formula & symmetry & case & functional & remark & volume [Å³/atom] & expt. \\
\hline
rhombohedral B$_{13}$C$_2$ & - & (10$\bar{1}$0) biaxial strain, ε = +1.5% & DFT-r2SCAN & - & 7.6 & - \\
AlGe2TaO6 & Fm-3m & at 4 GPa & DFT-PBEsol & - & 11.0 & - \\
Pt$_3$PdGe$_2$Si$_2$ & Pm & (010) biaxial strain, ε = -0.75% & DFT-r2SCAN & - & 15.6 & - \\
Fe$_3$ZnSi$_6$ & R$\bar{3}$m & - & DFT-PBE & - & 13.9 & - \\
Zn$_3$PSb & Pmm2 & - & PET-MAD-S 1.6 (machine-learned potential) & - & 21.0 & - \\
Pt$_2$CoNiSi$_4$ & Pm & - & PET-OMat-S (machine-learned potential) & - & 13.7 & - \\
CsCl-type RuGa & - & - & DFT-PBEsol & - & 13.4 & volume 13.64 Å³/atom (diffraction) \\
CaAgGe & P$\bar{6}$2m & (0001) biaxial strain, ε = +1.5% & DFT-r2SCAN & - & 21.8 & - \\
Au$_3$PdSn$_4$ & P$\bar{3}$m1 & - & revPBE & - & 23.8 & - \\
CoF2 & P42/mnm & - & DFT-PBEsol & - & 11.4 & volume 11.68 Å³/atom (diffraction) \\
NiAg$_3$ & Pm$\bar{3}$m & - & DFT-PBE & - & 16.0 & - \\
wurtzite gallium nitride & P6$_3$mc & (11$\bar{2}$0) biaxial strain, ε = -1.2% & PET-MAD-S 1.6+D3(BJ) (machine-learned potential) & - & 11.1 & unstrained GaN (P63mc): volume 11.52 Å³/atom (diffraction) \\
CdSeO3 & Pnma & +1.6% biaxial strain in the (010) plane & PET-OMAD-S (machine-learned potential) & - & 13.6 & unstrained CdSeO3 (Pnma): volume 13.43 Å³/atom (298 K, diffraction) \\
AgMgAuSn & F$\bar{4}$3m & - & SevenNet-0 (machine-learned potential) & - & 20.0 & - \\
MoSeTe & P-6m2 & - & DFT (LDA) & - & 22.1 & - \\
InAlNSb & P3m1 & uniaxial [0001] strain of +2% & DFT (LDA) & - & 21.0 & - \\
YScTaNbO8 & P2 & -3.6% uniaxial strain along [001] & DFT-r2SCAN & - & 12.0 & - \\
AuInCl$_4$ & C2/m & - & PBE+D3 & - & 26.6 & - \\
PbCdTe$_2$ & P3m1 & - & PBE+D3 & - & 40.5 & - \\
hcp cobalt & P6$_3$/mmc & - & DFT (LDA) & - & 10.0 & volume 11.07 Å³/atom (diffraction) \\
MgSnO$_2$ & P$\bar{6}$m2 & - & DFT-PBE & - & 16.0 & - \\
SnGeO4 & Pnc2 & - & SevenNet-0 (machine-learned potential) & - & 11.0 & - \\
AgNiNbO$_4$ & P4$_3$22 & - & PBE+U & - & 12.9 & - \\
B2 CoGa & Pm-3m & - & PET-OMat-S (machine-learned potential) & - & 12.0 & volume 11.98 Å³/atom (diffraction) \\
MoSSe & P$\bar{6}$m2 & under 1 GPa pressure & GFN1-xTB (tight binding) & doubtful: it relaxed to a cell whose proportions differ from the given one's by over 8% & 18.6 & - \\
Sn$_3$Pb$_3$Si$_2$ & Pmm2 & under 1 GPa pressure & DFT-PBEsol & - & 32.1 & - \\
O3-type sodium cobalt oxide & - & - & MACE-MPA-0 (machine-learned potential) & - & 10.0 & - \\
beta-Mg3As2 & P-3m1 & -1% biaxial strain in the (10-10) plane & DFT-PBEsol & - & 20.8 & unstrained Mg3As2 (Pn-3m): volume 22.70 Å³/atom (diffraction) \\
HfZrGe$_2$O$_8$ & Cm & - & MACE-MPA-0 (machine-learned potential) & - & 12.7 & - \\
SnGeTe2 & C2/m & C2/m order & DFT-r2SCAN & - & 29.7 & - \\
SnSiGe$_2$ & I$\bar{4}$2d & uniaxial [001] strain of +2% & DFT-r2SCAN & - & 24.9 & - \\
PdNiGe$_2$ & Pmn2$_1$ & (001) biaxial strain, ε = +1.2% & DFT-PBE & - & 15.4 & - \\